Computed values

We ran r²SCAN on Li2Ta2SeTe3 (P3m1, trigonal) and found that its direction-averaged hole mass m_h (harmonic mean) is 0.732 m_e. When TiFe2Zn (P4/mmm, tetragonal) is calculated with HSE (remark: doubtful), the electronic DOS in a window of about ±0.2 eV centered on the Fermi energy is 0.384 states/eV per atom, the near-E_F spin polarization is -35.53 % and the highest spin magnetic moment among all atomic sites is 2.722 μB. We ran EAM (force field) on TiMoCo4Ag2 (P-4m2, tetragonal) and found that its average volume per atom is 14.3 Å^3/atom. We ran r²SCAN on Cu2ZnZrSSe3 (P1, triclinic) and found that its direction-averaged hole mass m_h (harmonic mean) is 0.678 m_e. When CsRbTeSe (P3m1, trigonal) is calculated with sX-LDA, the average volume per atom is 42.0 Å^3/atom. As measured, unstrained Ce2O3 (P-3m1) has a band gap of 2.4 eV. When Ce2O3 (P-3m1, trigonal) (-1.5% biaxial strain in the (11-20) plane) is calculated with r²SCAN, the computed energy band gap is 0.00 eV. When ScAg3As2O8 (C2/m, monoclinic) (+2.4% biaxial strain in the (100) plane, other dimensions held) is calculated with v2-sregTM, the effective mass of electrons is 0.38 m_e. Measurements on SrTaNO2 (I4/mcm) find an optical gap of 2.1 eV (powder, diffuse reflectance onset). We ran GGA-PBEsol on SrTaNO2 (P4mm, tetragonal) and found that its computed energy band gap is 0.97 eV. We ran r²SCAN on ZrTi2Pt2NiGe3 (Imm2, orthorhombic) and found that its ΔE relative to the Cm configuration is -6.046 meV atom⁻¹. We ran ωB97X on NaAg2AlCl6 (R3) and found that its computed energy band gap is 9.34 eV. In experiments on Ni3Sn (Pm-3m), the volume is 13.03 Å³/atom (diffraction). When Cu3Au-type Ni3Sn is calculated with MS-B86bl, the average volume per atom is 12.5 Å^3/atom. We ran SOGGA on NbFeGa5 (P4/mmm, tetragonal) and found that its reflectivity at 589 nm is 51.08 %, its optical constant n at 589 nm is 3.068, its extinction coefficient at 589 nm is 2.922, its optical constant n at 193 nm is 1.283 and its extinction coefficient at 193 nm is 3.159. We ran r²SCAN on YScIn2N4 (I-4m2, tetragonal) and found that its median energy of optical transitions is 5.402 eV. When M'-LuTaO4 (P2/c, monoclinic) is calculated with HSE06+BSE (remark: doubtful), the binding energy of the lowest Q = 0 exciton is 1.089 eV, the energy of the first bright exciton is 5.194 eV and the refractive index at λ = 589 nm from the Bethe–Salpeter equation is 2.205. We ran HSE on CrMn3 (Pm-3m, cubic) and found that its electronic DOS in a window of about ±0.2 eV centered on the Fermi energy is 0.549 states/eV per atom and its average electron speed at the Fermi level is 7.369 10⁵ m/s. We ran HSE on Tl2PdF3Br (Amm2, orthorhombic) and found that its computed energy band gap is 2.91 eV. When NaReO4 (I41/amd) is calculated with GGA-PBEsol, the lowest ω_opt(Γ) (< 0 if imaginary) is -58.46 cm⁻¹, the direction-averaged optical dielectric constant is 2.516, the long-wavelength refractive index n_∞ averaged over polarisation directions is 1.586 and the refractive index difference n_e − n_o is 0.016. When La4Bi3Te (P2/c, monoclinic) (-0.5% biaxial strain in the (100) plane) is calculated with MACE-MPA-0 (machine-learned potential), the total energy per atom referenced to zero strain is 0.395 meV atom⁻¹ and the mean in-plane stress σ_∥ (positive = tensile) is -0.351 GPa. We ran PBEsol+SOC on Co3N (P6322) (spins alternating (0001) planes) and found that its net magnetic moment μ is 0.00 μB/atom. When Cd8S6TeSe (Pm) is calculated with GGA-PBEsol, the average volume per atom is 26.3 Å^3/atom. When Ti4B3C (Pm-3m, cubic) is calculated with PET-OMAD-S (machine-learned potential), the E_form is -0.45 eV per atom. We ran HSE on Y2ZnPtO6 (C2/m, monoclinic) and found that its computed energy band gap is 3.60 eV. We ran WC on Ti3Co3GeSi2 (P-6, hexagonal) (-1.5% uniaxial strain along [0001]) and found that its electronic DOS in a window of about ±0.2 eV centered on the Fermi energy is 0.830 states/eV per atom. We ran HSE on Li7Cu (C2/m) (remark: doubtful: the k-mesh, or the interpolation on it, may be too coarse) and found that its electronic DOS in a window of about ±0.2 eV centered on the Fermi energy is 0.365 states/eV per atom.